DFT results

r2SCAN+D3(BJ)-ATM gives fergusonite yttrium niobate a formation enthalpy of -3.49 eV/atom.

r2SCAN+D3(BJ) gives a sheet of Mg4I5Br3 (space group Cm) (1 layer) a formation enthalpy of -1.57 eV/atom.

MACE-MPA-0+D3(BJ) (machine-learned potential) predicts that ordered CdTe₀.₂₅S₀.₂₅Se₀.₅ (space group Cm, monoclinic) has a formation enthalpy of -0.53 eV/atom.

MACE-MPA-0 (machine-learned potential) predicts that Fe₃Mn₂ (space group Fmmm, orthorhombic) has a formation enthalpy of 0.06 eV/atom.

PBEsol gives TiSiO₄ (titanium orthosilicate) (space group P2, monoclinic) a formation enthalpy of -2.95 eV/atom.

As measured, PbC2O4 (P-1) has a formation enthalpy of -851.4 kJ/mol (298 K). PBE predicts that PbC₂O₄ (lead oxalate) (space group P1̄, triclinic) (remark: doubtful: it includes the strain energy of another functional's geometry) has a formation enthalpy of -1.25 eV/atom.

PBE gives GeNi2O4 (space group Fd-3m) a formation enthalpy of -1.11 eV/atom.

MACE-MPA-0 (machine-learned potential) gives Ca₆Ge₂OS (space group C2/m, monoclinic) a formation enthalpy of -1.31 eV/atom.

optB88-vdW predicts that ordered Ta₀.₅Nb₀.₅WSe₄ (space group Pmm2, orthorhombic) has a formation enthalpy of -0.69 eV/atom.

PBE+D3(BJ) predicts that ordered HfNCl₀.₅Br₀.₅ (space group R3m, rhombohedral) has a formation enthalpy of -1.93 eV/atom.

PET-OMAD-S (machine-learned potential) gives ordered Mg₀.₅Cd₀.₅Al₂S₄ (space group F4̄3m, cubic) a formation enthalpy of -1.12 eV/atom.

MACE-MPA-0 (machine-learned potential) predicts that NbSi₈Ti₂V (space group Pmm2, orthorhombic) has a formation enthalpy of -0.48 eV/atom.

PET-MAD-S 1.6+D3(BJ) (machine-learned potential) predicts that ordered Hf₀.₅Zr₀.₅Cl₄ (space group P2, monoclinic) has a formation enthalpy of -2.16 eV/atom.

PBEsol predicts that AlAs₃GaIn (space group Pm, monoclinic) has a formation enthalpy of -0.30 eV/atom.

LDA gives BiSSb₃Se₅ (space group Cm, monoclinic) (remark: doubtful: it includes the strain energy of another functional's geometry) a formation enthalpy of -0.25 eV/atom.

PBE gives Al6Ga2P7Sb (space group Cm) a formation enthalpy of -0.48 eV/atom.

PET-OMat-S (machine-learned potential) gives YNbN2S (space group P-6m2) a formation enthalpy of -1.37 eV/atom.

MACE-MPA-0 (machine-learned potential) gives Ga4AlIn3Sb8 (space group P3m1) a formation enthalpy of -0.14 eV/atom.

PBE gives NaNbO₂ (space group P6₃/mmc, hexagonal) a formation enthalpy of -2.23 eV/atom.

SevenNet-l3i5 (machine-learned potential) predicts that C₂NbSi (space group P3m1, trigonal) has a formation enthalpy of 0.05 eV/atom.

As measured, RuO2 (P42/mnm) has a formation enthalpy of -305 kJ/mol (tetragonal, 298 K). RPBE predicts that rutile-type ruthenium dioxide (remark: doubtful: it includes the strain energy of another functional's geometry) has a formation enthalpy of -0.85 eV/atom.

PET-MAD-S 1.6 (machine-learned potential) predicts that HfN₃Ti₂ (space group Immm, orthorhombic) has a formation enthalpy of -1.95 eV/atom.

PBE+D3 predicts that a 2D sheet of β-indium monoselenide (space group P6₃/mmc, hexagonal) (layer count 1) (remark: doubtful: it includes the strain energy of another functional's geometry) has a formation enthalpy of -0.50 eV/atom.

When Ga2S3 (Cc) is measured, the formation enthalpy is -516.3 kJ/mol (298 K). LDA predicts that monoclinic Ga2S3 (space group Cc) (remark: doubtful: it includes the strain energy of another functional's geometry) has a formation enthalpy of -0.80 eV/atom.

Measurements on NaTaO3 (Pnma) find a formation enthalpy of -1378 kJ/mol (orthorhombic perovskite, powder, 298 K, oxide melt solution calorimetry with thermochemical cycle). SevenNet-0 (machine-learned potential) predicts that orthorhombic perovskite sodium tantalate (space group Pnma, orthorhombic) has a formation enthalpy of -2.69 eV/atom.

PET-OMat-S (machine-learned potential) predicts that Al₄As₃In₂P₃ (space group Cm, monoclinic) has a formation enthalpy of -0.42 eV/atom.

PBEsol predicts that MnCoSn2 (space group Fm-3m) (remark: not the ground state) has a formation enthalpy of 0.21 eV/atom.

rev-vdW-DF2 gives a 2D sheet of Cl₆GeZn (space group C2, monoclinic) (layer count 1) a formation enthalpy of -0.97 eV/atom.

PBEsol predicts that C₂N₄Nb₄TaV (space group Cm, monoclinic) has a formation enthalpy of -0.99 eV/atom.

PBE gives NiPdSi₂ (space group Pmn2₁, orthorhombic) a formation enthalpy of -0.47 eV/atom.

PBEsol+D3(BJ) gives RbCd4As3 (space group P4/mmm) (remark: doubtful: it includes the strain energy of another functional's geometry) a formation enthalpy of -0.12 eV/atom.

r2SCAN gives ordered SrHf₀.₂₅Ti₀.₂₅Zr₀.₅O₃ (space group P4/m, tetragonal) a formation enthalpy of -3.56 eV/atom.